DFT results

At the r2SCAN level, the (100) LaMnSi surface (space group Pnma, No. 62) shows a work function Φ of 4.14 eV. Experimentally, LaMnSi (P4/nmm) has a work function of 3.2 eV.